First-principles data

Crystal  Symmetry  Case  Method  Remark  Result  experimental value
Cu₄Al₃  R3̄m  -  EAM (force field)  -  volume 13.4 Å³/atom  -
Si₃CGe₂  I4̄m2  (100) slab, 5.4-Å-thick slab  DFT-LDA  doubtful: the cell's symmetry or starting geometry may have kept it from a lower structure  work function 5.18 eV  -
BeNi  P4/mmm  neutral antisite Be on the Ni sublattice (Be_Ni), (001) biaxial strain ε = -0.8%, 32-atom cell, Be-rich limit  DFT (PBEsol)  -  formation energy 0.09 eV  -
Ni2Cu3Al5  Cm  Co substituting for Ni (12-fold site), 25% Co  r2SCAN meta-GGA  -  density of states within about 0.4 eV of the Fermi level 0.311 states/eV per atom  -
ordered Sn₀.₂₅Si₀.₇₅C  R3m  (112̄0) slab, 8.1-Å-thick slab  r2SCAN meta-GGA  -  ionization potential 5.09 eV  -
ordered Hf₀.₅Ti₀.₅N  P4/mmm  (110) slab, 8.8-Å-thick slab  DFT (PBE)  doubtful: it includes the strain energy of another functional's geometry  surface energy 1.29 J/m2  -
KBiS2  R-3m  neutral Bi-on-K antisite, 28-atom cell  PBE+D3  doubtful  net spin moment of the cell 0.251 μB; largest spin moment on one atom 0.080 μB  -
InGaAl2O6  R3  -  revPBE+D3(BJ)  -  theoretical widest gap near the Fermi level 3.297 eV; theoretical gap between filled and empty levels 3.297 eV  -
Cs  -  (110) film, ~8 Å thick, outermost Cs replaced by Cd  DFT (PBEsol)  -  density of states within about 0.2 eV of the Fermi level 0.916 states/eV per atom  -
GeSi3O8  C2/m  neutral Si vacancy (site 1 of 2), 36-atom cell  SCAN  -  net spin moment of the cell 3.926 μB; largest spin moment on one atom 0.420 μB  -
epsilon-GaTe  -  sheet, 3-layer  r²SCAN+D3(BJ)  -  cleavage energy 0.25 J/m2  -
Cu  Fm-3m  (111) surface, 10.3 Å film  DFT (PBEsol)  -  density of states within about 0.2 eV of the Fermi level 0.317 states/eV per atom  -
Nb3Sn  Pm-3m  (111) surface, 9.6 Å film  DFT (PBEsol)  doubtful: the k-mesh, or the interpolation on it, may be too coarse  density of states within about 0.2 eV of the Fermi level 1.080 states/eV per atom  -
NbC  F-43m  -  DFT-LDA  -  density of states within about 0.4 eV of the Fermi level 0.514 states/eV per atom  -
2H-TaS₂  P6₃/mmc  sheet, 1-layer slab  DFT-LDA  -  work function 6.17 eV  TaS2 (P63/mmc): work function = 5.6 eV
Cu₆GaSn  P6̄m2  neutral H interstitial (Hᵢ), relative to the pure elements, supercell of 24 atoms  PET-OMAD-S (machine-learned potential)  -  formation energy 0.30 eV  -
LaSi₂NbO₈  I4̄m2  (100) slab, 6.9-Å-thick slab  DFT (PBEsol)  -  ionization potential 7.22 eV  -
Co  -  (111) film, ~8 Å thick, outermost Co replaced by Fe  DFT (PBEsol)  -  mean distance to the nearest neighbour 2.439 Å; height between the outermost atoms 6.099 Å; distance from a replaced site to the nearest atom of the rest of the film 2.501 Å  -
B33 ZrNi  Cmcm  (001) surface, 10.2 Å film  DFT (PBE)  -  surface energy 1.85 J/m2  -
MgCdZn₄O₆  Cm  -  DFT-LDA  doubtful: it includes the strain energy of another functional's geometry  energy of mixing from MgZn2O3 and CdZn2O3 in the Cm structure -1.761 meV/atom  -
Hg₂ZnTe₃  Imm2  (010) slab, 6.9-Å-thick slab  DFT (PBE)  -  theoretical smallest direct gap 0.933 eV  -
ordered Mg₀.₅Cd₀.₂₅Hg₀.₂₅I₂  Pm  -  revPBE+D3  -  formation energy -1.08 eV/atom  -
TaMo  Cmmm  (010) surface, 14.0 Å film  DFT (PBE)  -  density of states within about 0.2 eV of the Fermi level 0.796 states/eV per atom  -
FePt₂Ni  P4/mmm  -  DFT (PBEsol)  -  density of states within about 0.4 eV of the Fermi level 1.150 states/eV per atom; spin polarisation near the Fermi level -39.53 %; largest spin moment on one atom 3.021 μB  -